| compound | symmetry | case | theory | remark | calculated band gap [eV] | lab value |
|---|---|---|---|---|---|---|
| CuPt-ordered GaP0.5As0.5 (11-20) | R3m, rhombohedral | 9.8 Å slab | HSE06@PBE | - | 1.5 | bulk GaP0.5As0.5 (alloy, F-43m): band gap = 2.05 eV |
| AlCu intermetallic | P-6m2, hexagonal | (11-20) facet, 12.4 Å slab | DFT-PBEsol | - | 0.0 | bulk AlCu (C2/m): band gap = 0 eV (metallic, no gap) |
| osmium antimonide (OsSb2) | Pnnm, orthorhombic | (100) facet, 14.9 Å slab | DFT-HSE06 | - | 0.0 | bulk OsSb2 (Pnnm): optical gap = 0.21 eV (at 298 K, by diffuse reflectance) |
| CsBiRe2O8 | P-3m1 | - | LAK | - | 0.0 | - |
| Al2GaPAs2 | P1, triclinic | - | PBE+D3 | - | 1.4 | - |
| TlI | Fm-3m | (110) surface, 15.1 Å film | DFT-PBE | - | 2.4 | bulk TlI (Cmcm): band gap = 2.8 eV |
| SnGe | F-43m | (110) surface, 10.8 Å film, hydrogen-capped | DFT-PBE | - | 0.2 | - |
| Li2HOI (001) | Pnma, orthorhombic | 13.0 Å slab | HSE06@PBE | - | 4.8 | - |
| niobium tin sulfide (NbSnS4) | P2/m, monoclinic | - | DFT-PBE | - | 0.0 | - |
| Td-WSe2 | - | - | optB86b-vdW | - | 0.0 | WSe2 (phase not stated): band gap = 1.2 eV (multilayer, approximate) |
| Sn3Si2GeO12 | P2, monoclinic | - | PBEsol+D3(BJ) | - | 1.9 | - |
| VPtNi intermetallic | Imm2, orthorhombic | (010) facet, 5.5 Å slab | PW91 | - | 0.0 | - |
| InGa5Se3Te2S | - | isolated sheet | HSE06@PBE | - | 2.5 | - |
| rubidium platinum carbide (Rb2PtC2) | P-3m1, trigonal | (11-20) facet, 11.0 Å slab | HSE06@PBE | - | 1.5 | - |
| Sb2Ge3O9 | P63/m, hexagonal | - | DFT (LDA) | - | 3.1 | - |
| indium oxide (In2O3) | C2/m, monoclinic | (100) facet, 5.8 Å slab | HSE06@PBE | - | 2.1 | bulk In2O3 (Ia-3): band gap = 2.61 eV |
| Rh | - | (111) film, about 11 Å thick | DFT-r2SCAN | - | 0.0 | - |
| BiSbSe2I2 | Pmc21, orthorhombic | - | HSE06@PBE | - | 2.0 | - |
| YBi2SbS6 | Cm, monoclinic | - | optB86b-vdW | - | 1.0 | - |
| yttrium phosphide (YP) | Fm-3m, cubic | (001) facet, 16.8 Å slab | DFT-r2SCAN | - | 0.0 | bulk YP (Fm-3m): band gap = 1.0 eV |
| ordered Hf0.5Zr0.5O2 (010) | Pc, monoclinic | 5.0 Å slab | HSE06@PBE | - | 5.2 | - |
| Cd2Zn2SeTe3 | Pmm2 | - | HSE06@PBE | - | 1.3 | - |
| thortveitite (Sc2Si2O7) | C2/m, monoclinic | - | DFT-r2SCAN | - | 5.1 | - |
| monoclinic ZrO2 (010) | P21/c, monoclinic | 10.4 Å slab | HSE06@PBE | - | 3.4 | bulk ZrO2 (monoclinic, P21/c): band gap = 5.83 eV (direct) |
| fcc Ir | Fm-3m | (111) surface, 4.5 Å film | DFT-PBE | - | 0.0 | bulk Ir (Fm-3m): band gap = 0 eV (a metal, no gap) |
| SnGe3S5Se3 | Cm | - | DFT-PBEsol | - | 0.0 | - |
| tin antimonide (SnSb) | I-4m2, tetragonal | - | DFT-PBEsol | - | 0.0 | SnSb (phase not stated): band gap = 0 eV (a metal, no gap) |
| mercury manganese rhenium oxide (Hg2MnReO6) | Fm-3m, cubic | - | DFT-HSE06 | not the ground state | 0.0 | - |
| ordered Sn0.5Si0.5PbO4 | P2, monoclinic | - | PBE0@PBE | - | 2.2 | - |
| Y2TaNbO8 | P1 | - | GW (G₀W₀@PBEsol) | - | 4.2 | - |
| gallium oxide (Ga2O3) | - | (100) slab, film thickness ~12 Å | HSE06@PBE | - | 4.0 | - |
| thallium bismuth selenide (TlBiSe2) | R-3m, rhombohedral | - | GLLB-SC | - | 0.9 | - |